Simulation summary

r2SCAN gives BaSr4Te5 in I4/mmm, no. 139 a static dielectric constant of 11.0. r2SCAN predicts that Mg2CdZnO4 in Pmmm (remark: doubtful: two programs disagree under PBEsol) has a static dielectric constant of 20.9. PBEsol gives Al2AsCuS2 in I-4m2, no. 119 (remark: doubtful) a static dielectric constant of 10.0. PBEsol predicts that AlHO3Sr2 in I4mm, no. 107 has a static dielectric constant of 12.1. r2SCAN+D4 gives Ca2MgO3 in Immm, no. 71 (at a pressure of 3 GPa) a static dielectric constant of 32.6. PBEsol predicts that SrY2O4 in Fd-3m has a static dielectric constant of 13.8. Experiment gives SrY2O4 (Pnma) a static permittivity of 15.4 (polycrystal, microwave measurement at 11 GHz). PBEsol predicts that AlGaN2 in P4/mmm, no. 123 (under uniaxial strain of +1.5% in the [100] direction) has a static dielectric constant of 33.1. r2SCAN predicts that CaCd2Cs2S4 in C2/m, no. 12 (under uniaxial strain of +1.2% in the [100] direction) has a static dielectric constant of 11.3.